DFT results

gupeiite (triiron silicide), at p = 5 GPa | r²SCAN | net magnetic moment μ: 1.62 Bohr magnetons per atom; vs measured: Fe3Si (D0_3, Fm-3m) at ambient pressure: saturation moment per atom = 1.27 μB (6.5 K, bulk, prepared at 800 C)
Ti2CN (P-3m1, #164), +2.25% uniaxial strain parallel to [0001] | MACE-MPA-0 (machine-learned potential) | volume: 10.0 Å^3/atom
mercury oxide (P3_221, #154), (0001) plane strained biaxially by -0.75% | MACE-MPA-0+D3(BJ) (machine-learned potential) | strain energy: 0.377 meV/atom | mean in-plane stress σ∥ (positive = tensile): -0.486 GPa
AlB3N4 (Pm) | rev-vdW-DF2 | cell length a: 4.471 Å | cell parameter along the b axis: 2.631 Å | lattice constant c: 5.221 Å | density: 3.147 g/cm³ | avg. NN distance rNN: 1.543 Å | conventional unit cell angle β: 97.40 degrees
NaMgF3 (Pm-3m) | r²SCAN | computed energy gap: 7.06 eV
RhCo intermetallic (P3m1, #156) | GGA-PBEsol | volume: 12.2 Å^3/atom
ordered W0.75Mo0.25O3 (P4, #75), -3% uniaxial strain parallel to [001] | GGA-PBE | average transverse strain: 0.555 %
strontium titanium ruthenium oxide Sr2TiRuO6 (I4/m, #87) | MACE-MPA-0 (machine-learned potential) | volume: 12.5 Å^3/atom
PtCuAl3 intermetallic (P3m1, #156), (0001) plane strained biaxially by +2% | r²SCAN (remark: without LO-TO splitting) | highest phonon wavenumber at q = 0 (without LO–TO splitting): 379 cm-1
chromium tantalum sulfide CrTaS4 (P-6m2, #187) | optB88-vdW | lowest zone-center optical phonon frequency (negative if imaginary): 24.61 cm-1
Cs2CdSnBr5Cl (Amm2) | HSE06@PBE (remark: doubtful: the step to a band edge, which was taken from another method's bands, may not hold here) | computed energy gap: 1.16 eV
cobalt manganite (Fd-3m, #227) | PET-OMat-S (machine-learned potential) (remark: not the ground state) | volume: 11.2 Å^3/atom
AgI (F-43m) | r²SCAN | computed Eg^dir: 1.757 eV; vs measured: band gap = 2.8 eV (zincblende)
BiSbSeTe2 (Cm) | HSE | computed energy gap: 0.23 eV
La3Si2N3O4 (Immm, #71) | GGA-PBE | volume: 12.1 Å^3/atom
GeSb2Se2Te2, ultrathin sheet | GGA-PBEsol (remark: doubtful) | E_vac − E_CBM: 3.94 eV
AgInSn2 intermetallic (P-6m2, #187) | LDA (remark: doubtful: it includes the strain energy of another functional's geometry) | formation energy: 0.06 eV per atom
nickel magnesium germanide Ni2MgGe (Fm-3m, #225), in the Ni2MgSn lattice | MACE-MPA-0 (machine-learned potential) | C11: 76.35 GPa | C12: 55.18 GPa | C44: -30.54 GPa
ordered Hf0.75Ti0.25O2 (P-43m, #215) | GGA-PBEsol | lowest zone-center optical phonon frequency (negative if imaginary): 104.7 cm-1 | ⟨ε∞⟩: 5.540 | mean long-wavelength refractive index: 2.354 | refractive index difference ne − no: 0.000
RbBr (Pm-3m), +2% biaxial strain in the (001) plane | PET-OMat-S+D3(BJ) (machine-learned potential) | strain energy: 3.384 meV/atom | mean in-plane stress σ∥ (positive = tensile): 0.755 GPa
ordered Sc0.25In0.5Ga0.25N (Cm, #8), (001) plane strained biaxially by -0.5% | LDA | electron band mass: 0.15 m0
CdCl2-type NiCl2 (R-3m) | LDA | directional harmonic mean hole mass ⟨1/mh*⟩⁻¹: 1.220 m0 | maximum site-projected spin moment: 1.415 μ_B; vs measured: ordered moment = 2.11 μB (for Ni)
CuScF2Cl2 (P4mm) | LDA | formation energy: -2.39 eV per atom
GeS, sheet | LDA (remark: doubtful: it relaxed to a cell whose proportions differ from the given one's by over 8%; without LO-TO splitting) | highest phonon wavenumber at q = 0 (without LO–TO splitting): 330 cm-1